ZrIrSb (zirconium iridium antimonide) (space group P-42m, #111)
functional: hybrid DFT (HSE06)
E_form: -0.88 eV/atom

In6Se3S5 (space group R3m, #160), P substituting for S (site 1 of 3), 1 in every 10 substituted
functional: DFT (PBEsol)
substitution energy: 0.38 eV

germanium monosulfide (GeS) (space group R3m, #160), (11-20) face, film 7.5 angstroms in thickness
functional: PBEsol+SOC
ionization potential: 4.88 eV
expt.: GeS (orthorhombic (GeS-type, Pnma)): ionisation energy 5.7 eV (photoemission)

Cd3Hg2STe4 (space group R3m, #160), (11-20) face, film 4.5 angstroms in thickness
functional: hybrid DFT (HSE06)
surface energy: 0.13 J/m^2

HfTi4C5 (hafnium titanium carbide) (space group C2/m, #12), (110) face, film 8.8 angstroms in thickness
functional: hybrid DFT (HSE06)
mean density of states in a window of roughly ±0.2 eV centred on EF: 0.111 states/eV per atom

PdPt3Ge2 (space group Pmc21), (110) surface, 9.9 Å film
functional: HISS
remark: doubtful: it includes the strain energy of another functional's geometry
surface energy: 1.40 J/m^2

TaNb5As3P3 (space group Imm2), neutral P-on-As antisite (site 3 of 3), 48-atom cell, from the pure elements
functional: hybrid DFT (HSE06)
remark: doubtful: it includes the strain energy of another functional's geometry
energy of formation: -0.55 eV

NbMo3As6 (niobium molybdenum arsenide) (space group Cm, #8), neutral Nb on the Mo site (next to 6 As, 3 Mo and 2 Nb), simulation box of 30 atoms
functional: DFT (PBEsol)
mean density of states in a window of roughly ±0.4 eV centred on EF: 0.423 states/eV per atom

SrYAuSe3 (strontium yttrium gold selenide) (space group P2_1/m, #11), (010) face, film 10.2 angstroms in thickness
functional: hybrid DFT (HSE06)
calculated band gap: 2.10 eV

Ni2AuAgSn4 (space group C2/m)
functional: AM05
mean density of states in a window of roughly ±0.4 eV centred on EF: 0.450 states/eV per atom

SnGeO4 (space group I4_1md, #109), (110) face, film 9.2 angstroms in thickness
functional: hybrid DFT (HSE06)
average nearest-neighbor distance: 1.877 Å
z_max − z_min of the slab's atomic positions: 8.930 Å
shortest interatomic contact: 1.787 Å

BaSr2CrF8 (barium strontium chromium fluoride) (space group P-1, #2), neutral Sr vacancy defect, pure-element reservoirs, 36-atom supercell
functional: r2SCAN+rVV10
energy of formation: 5.09 eV

AuNiBi (space group F-43m), neutral Au-on-Bi antisite, 24-atom cell, from the pure elements
functional: DFT (PBEsol)
energy of formation: 1.03 eV

Mg3VRh4 intermetallic (space group P4/mmm, #123), neutral vanadium vacancy defect, pure-element reservoirs, 32-atom supercell
functional: SevenNet-0 (machine-learned potential)
energy of formation: 2.27 eV

K2YSbTe4 (space group P2/m), Bi substituting for Te (next to 2 Sb and 1 Y), 1 in 16
functional: DFT (PBEsol)
net spin magnetisation per cell: 1 μ_B
max. atomic spin moment ms: 0.184 μ_B

Mg3IrCu intermetallic (space group Cmcm, #63)
functional: PET-OMat-S (machine-learned potential)
incompressibility: 73 GPa

B1 indium(III) phosphide, Pt substituting for In, 1 in every 16 substituted
functional: DFT (r2SCAN)
substitution energy: -0.71 eV

Mn3CoSi (manganese cobalt silicide) (space group P2_13, #198)
functional: PET-OMat-S (machine-learned potential)
average volume per atom: 11.6 Å3/atom

Sn3Ge4 (space group C2/m), (001) surface, 12.8 Å film, hydrogen-capped
functional: hybrid DFT (HSE06)
electron affinity χ: 3.74 eV

ZrTeHI (space group R3m, #160)
functional: DFT (r2SCAN)
harmonic mean of the directional hole effective masses: 0.668 m0

Mg5Pt3 intermetallic (space group P-1, #2)
functional: hybrid DFT (HSE06)
mean density of states in a window of roughly ±0.4 eV centred on EF: 0.296 states/eV per atom

TiTa4Mo5 (space group P4/mmm), (110) surface, 9.0 Å film
functional: hybrid DFT (HSE06)
remark: doubtful: it includes the strain energy of another functional's geometry
surface energy: 2.78 J/m^2

Ag2CuSiS4 (space group I-4), Sb substituting for Cu, 1 in 4
functional: MACE-MPA-0 (machine-learned potential)
substitution energy: 0.05 eV

CoPdNi4 (space group P3m1), (11-20) surface, 3.8 Å film
functional: DFT (PBEsol)
surface energy: 2.41 J/m^2

Nb2Ni2GeSi (space group P4mm, #99), Ti substituting for Nb (next to 4 Ge, 4 Nb, 4 Ni and 1 Si), 1 in every 8 substituted
functional: optB88-vdW
substitution energy: -0.42 eV

RbK3Ga4H4 (rubidium potassium gallium hydride) (space group Pm, #6)
functional: DFT (PBEsol)
average volume per atom: 21.8 Å3/atom

Cd5ZnS4Se2 (space group P3m1)
functional: DD-RSH-CAM
calculated max. energy gap near EF: 1.961 eV
calculated occupied-unoccupied gap: 1.961 eV

Co2PtNi2 (space group I4/mmm)
functional: EAM (force field)
average volume per atom: 11.6 Å3/atom

Ga4Al2P3Sb3 (space group P3m1), neutral Ga vacancy (site 2 of 4), 36-atom cell
functional: TM
remark: doubtful: the moment doesn't fit the electron count, so bands are partly filled on this k-mesh
net spin magnetisation per cell: 0.647 μ_B
max. atomic spin moment ms: 0.057 μ_B

NbWMo4 (space group Cmm2), (100) surface, 9.5 Å film
functional: mBEEF
remark: doubtful: it includes the strain energy of another functional's geometry
surface energy: 3.35 J/m^2

TiCrIrZn intermetallic (space group F-43m, #216), (110) face, film 8.5 angstroms in thickness
functional: DFT (LDA)
magnetic moment per atom: 0.65 μB/atom

ZrAu6Ag intermetallic (space group C2/m, #12), neutral Zr on the Ag site, simulation box of 32 atoms
functional: DFT (r2SCAN)
mean density of states in a window of roughly ±0.4 eV centred on EF: 0.415 states/eV per atom